Task: estimate the DFT-r2SCAN result for the (101) surface plane of palladium germanide (Pd21Ge8) (I4_1/a).
Answer: work function Φ 4.67 eV

Q: What does DFT-r2SCAN give for the (221) surface of Pd2NbAl (Fm-3m)?
A: The work function Φ is 4.46 eV.

Task: estimate the DFT-r2SCAN result for the (113) surface plane of Mn-Fe-Ga compound MnFeGa (Pnma).
Answer: work function Φ 4.32 eV

Q: What does DFT-r2SCAN give for the (01-12) surface plane of bismuth scandium telluride (BiSc3Te2) (R-3m)?
A: The work function Φ is 3.81 eV.

Q: What does DFT-r2SCAN give for the (0001) surface plane of Mg-Pt-Ga compound MgPt3Ga3 (R-3)?
A: The work function Φ is 4.43 eV.

Task: estimate the DFT-r2SCAN result for the (100) surface plane of lanthanum ruthenium silicide (LaRuSi3) (I4mm).
Answer: work function Φ 3.97 eV

Q: What does DFT-r2SCAN give for the (211) surface plane of gadolinium tantalum boride (GdTaB4) (Pbam)?
A: The work function Φ is 3.84 eV.

Task: estimate the DFT-r2SCAN result for the (110) surface plane of hafnium tantalum nitride (HfTa2N) (P4/nmm).
Answer: work function Φ 4.03 eV

Q: What does DFT-r2SCAN give for the (010) surface of Nb2B3 (Cmcm)?
A: The work function Φ is 4.02 eV.

Task: estimate the DFT-r2SCAN result for the rock-salt indium phosphide (110) surface (Fm-3m).
Answer: work function Φ 4.56 eV
Experiment gives InP (F-43m) a work function of 4.65 eV ((110) face).

Q: What does DFT-r2SCAN give for the (310) surface plane of Ag-Al compound Ag7Al3 (C2/m)?
A: The work function Φ is 4.52 eV.

Task: estimate the DFT-r2SCAN result for the (102) surface plane of Pt-Cu compound Pt2Cu (Pnma).
Answer: work function Φ 5.27 eV

Task: estimate the DFT-r2SCAN result for the (130) surface plane of hafnium tin carbide (Hf3SnC) (Cmcm).
Answer: work function Φ 4.03 eV

Task: estimate the r²SCAN+rVV10 result for the (010) surface plane of calcium scandium oxide (Ca2ScO3) (Immm).
Answer: work function Φ 3.15 eV

Task: estimate the DFT-r2SCAN result for the (10-11) surface plane of Ce-Cu-Zn compound CeCu2Zn3 (P6/mmm).
Answer: work function Φ 3.97 eV

Task: estimate the DFT-r2SCAN result for the (331) surface plane of Ni-V-Al compound Ni2VAl (Fm-3m) (no spin).
Answer: work function Φ 4.66 eV

Q: What does DFT-r2SCAN give for the (101) surface plane of lanthanum indium oxide (La2InO) (Cmcm)?
A: The work function Φ is 3.15 eV.

Task: estimate the DFT-r2SCAN result for the (110) surface plane of Ca-Y-Zn compound Ca3YZn4 (P4/mmm).
Answer: work function Φ 3.21 eV

Q: What does DFT-r2SCAN give for the (10-10) surface of Sm3TiSb5 (P63/mcm)?
A: The work function Φ is 3.60 eV.

Task: estimate the DFT-r2SCAN result for the (131) surface plane of barium cadmium germanide (BaCd4Ge2) (Cmmm).
Answer: work function Φ 3.79 eV

Task: estimate the DFT-PBEsol result for the (041) surface plane of Ba-Sr-Pd compound Ba2Sr3Pd (Cmcm).
Answer: work function Φ 2.59 eV

Task: estimate the DFT-r2SCAN result for the (100) surface plane of hafnium nitride (Hf4N5) (I4/m).
Answer: work function Φ 2.19 eV

Q: What does DFT-r2SCAN give for the (001) surface of Mg3Ag2 (I4/mmm)?
A: The work function Φ is 3.36 eV.

Q: What does DFT-r2SCAN give for the (100) surface plane of Ti-Ta-W compound TiTa6W5 (Immm)?
A: The work function Φ is 4.80 eV.

Task: estimate the DFT-r2SCAN result for the η′-Cu6Sn5 (21-1) surface.
Answer: work function Φ 4.54 eV

Q: What does DFT-r2SCAN give for the (001) surface of Li2Ca2Ta3O10 (I4/mmm)?
A: The work function Φ is 1.40 eV.

Task: estimate the DFT-r2SCAN result for the (001) surface plane of Sc-Ga-Bi compound Sc5Ga2Bi (I4/mcm).
Answer: work function Φ 3.84 eV

Q: What does r²SCAN+rVV10 give for the (310) surface plane of Ta-W compound Ta5W4 (I4/mmm)?
A: The work function Φ is 4.07 eV.

Q: What does DFT-r2SCAN give for the (110) surface plane of V-Os compound VOs (Pm-3m)?
A: The work function Φ is 4.78 eV.

Task: estimate the DFT-r2SCAN result for the (10-1) surface plane of iron silicide (Fe13Si2) (P-1).
Answer: work function Φ 4.14 eV

Q: What does DFT-r2SCAN give for the (101) surface plane of Mn-Co-Al compound MnCoAl2 (I4/mmm)?
A: The work function Φ is 3.84 eV.

Task: estimate the DFT-r2SCAN result for the (114) surface plane of Y-Au-In compound YAuIn2 (I4/mmm).
Answer: work function Φ 3.91 eV